Na4GeSe4·14H2O (C2): calculated and measured properties

Volume. Calculations give 10.41 Å³/atom with r2SCAN+rVV10. Experiment gives 10.98 Å³/atom (diffraction).